Computed values

With PET-OMAD-S (machine-learned potential), we obtain for 2H-CuAlO2 (P63/mmc) a volume of 10 Å³/atom. Measurements on CuAlO2 (P63/mmc) find a volume of 9.99 Å³/atom (diffraction). Calculations on ErAgOS (I-4m2) with SevenNet-0 (machine-learned potential) yield a volume of 18 Å³/atom. Calculations on hexagonal Mn$_6$AlSn (P$\bar{6}$m2, hexagonal) with PET-OMat-S (machine-learned potential) (remark: not the ground state) yield a volume of 13 Å³/atom. With PBE+D3(BJ), we obtain for wurtzite ZnTe (P63mc) (+2.4% biaxial strain in the (0001) plane) a volume of 29 Å³/atom. Experimentally, unstrained ZnTe (P63mc) has a volume of 27.59 Å³/atom (diffraction). With GGA-PBEsol, we obtain for hexagonal Cr$_3$Te$_2$Se (P$\bar{6}$m2, hexagonal) a volume of 21 Å³/atom. With GGA-PBE, we obtain for trigonal ordered Ga$_{0.5}$Al$_{0.5}$N (P3m1, trigonal) (uniaxial strain ε = -1% along [1$\bar{1}$00]) a volume of 11 Å³/atom. Calculations on cubic Ca$_3$NCl$_3$ (Pm$\bar{3}$m, cubic) (under 1 GPa) with GGA-PBEsol yield a volume of 21 Å³/atom. Calculations on trigonal ordered CdSe$_{0.5}$Te$_{0.5}$ (P3m1, trigonal) (under 8 GPa) with GGA-PBEsol yield a volume of 28 Å³/atom. With r2SCAN+D3(BJ), we obtain for rock-salt zinc oxide (Fm$\bar{3}$m, cubic) a volume of 10 Å³/atom. In the lab, ZnO (P63mc) shows a volume of 11.80 Å³/atom (diffraction). Calculations on trigonal Li$_2$ThN$_2$ (P$\bar{3}$, trigonal) with r2SCAN meta-GGA yield a volume of 13 Å³/atom. In the lab, it shows a volume of 13.11 Å³/atom (diffraction). Calculations on wurtzite magnesium telluride (uniaxial strain ε = +1% along [1$\bar{1}$00]) with GGA-PBEsol yield a volume of 34 Å³/atom. As measured, unstrained MgTe (P63mc) has a volume of 32.42 Å³/atom (diffraction). Calculations on ReTeMo2O12 (I4mm) with GGA-PBE yield a volume of 14 Å³/atom. Calculations on monoclinic BaPbZr$_2$O$_6$ (Cm, monoclinic) with SevenNet-l3i5 (machine-learned potential) yield a volume of 15 Å³/atom. Calculations on tetragonal zirconia ((110)-plane biaxial strain: -0.75%) with PET-OMAD-S (machine-learned potential) yield a volume of 11 Å³/atom. Measurements on unstrained ZrO2 (P42/nmc) find a volume of 11.16 Å³/atom (diffraction). Calculations on cubic LiAu$_3$ (Pm$\bar{3}$m, cubic) with MACE-MPA-0 (machine-learned potential) yield a volume of 17 Å³/atom. Experiment gives it a volume of 15.68 Å³/atom (diffraction). With r2SCAN+rVV10, we obtain for trigonal GaAlNP (P3m1, trigonal) a volume of 15 Å³/atom. With GGA-PBEsol, we obtain for NbWO5 (Amm2) (-2.4% biaxial strain in the (001) plane) a volume of 13 Å³/atom. With MACE-MPA-0 (machine-learned potential), we obtain for tetragonal PdFeCo$_3$Ni$_3$ (P4mm, tetragonal) a volume of 12 Å³/atom. Calculations on monoclinic ordered Al$_{0.5}$Ga$_{1.5}$O$_3$ (Cm, monoclinic) with MACE-MPA-0 (machine-learned potential) yield a volume of 11 Å³/atom. Calculations on cubic MnNiS$_2$ (Fd$\bar{3}$m, cubic) with DFT-LDA yield a volume of 13 Å³/atom. Calculations on MgCdSiGeO6 (R3) with GGA-PBE yield a volume of 10 Å³/atom. With GGA-PBEsol, we obtain for trigonal CaZn$_3$O$_4$ (P3m1, trigonal) a volume of 13 Å³/atom. Calculations on rock-salt lithium chloride (Fm$\bar{3}$m, cubic) ((110)-plane biaxial strain: -1%) with DFT-LDA yield a volume of 15 Å³/atom. As measured, unstrained LiCl (Fm-3m) has a volume of 17.00 Å³/atom (diffraction). With GGA-PBE, we obtain for rhombohedral Hf$_2$Zr$_2$CN$_3$ (R$\bar{3}$m, rhombohedral) a volume of 12 Å³/atom. Calculations on fcc barium with GGA-PBE yield a volume of 64 Å³/atom. When Ba (Im-3m) is measured, the volume is 62.50 Å³/atom (5 K, diffraction). With GGA-PBE, we obtain for trigonal TaNbN (P3m1, trigonal) a volume of 14 Å³/atom. Calculations on cubic rubidium lead bromide (Pm$\bar{3}$m, cubic) (under 4 GPa) with GGA-PBE yield a volume of 37 Å³/atom. With rigid-ion Morse (force field), we obtain for cubic perovskite barium germanate (under 4 GPa) a volume of 12 Å³/atom. With SevenNet-l3i5 (machine-learned potential), we obtain for monoclinic vanadium pentoxide (P2/m, monoclinic) (under 5 GPa) a volume of 12 Å³/atom. When V2O5 (Pmmn) at ambient pressure is measured, the volume is 12.91 Å³/atom (diffraction). Calculations on trigonal Ti$_2$NiCN$_2$ (P3m1, trigonal) with PET-OMat-S (machine-learned potential) yield a volume of 10 Å³/atom. Calculations on CuAu-ordered In$_{0.5}$Ga$_{0.5}$Sb (uniaxial strain ε = -0.8% along [100]) with PET-OMat-S (machine-learned potential) yield a volume of 33 Å³/atom. Calculations on hexagonal CrTi$_6$C$_4$Si (P$\bar{6}$m2, hexagonal) with PET-OMat-S (machine-learned potential) yield a volume of 12 Å³/atom.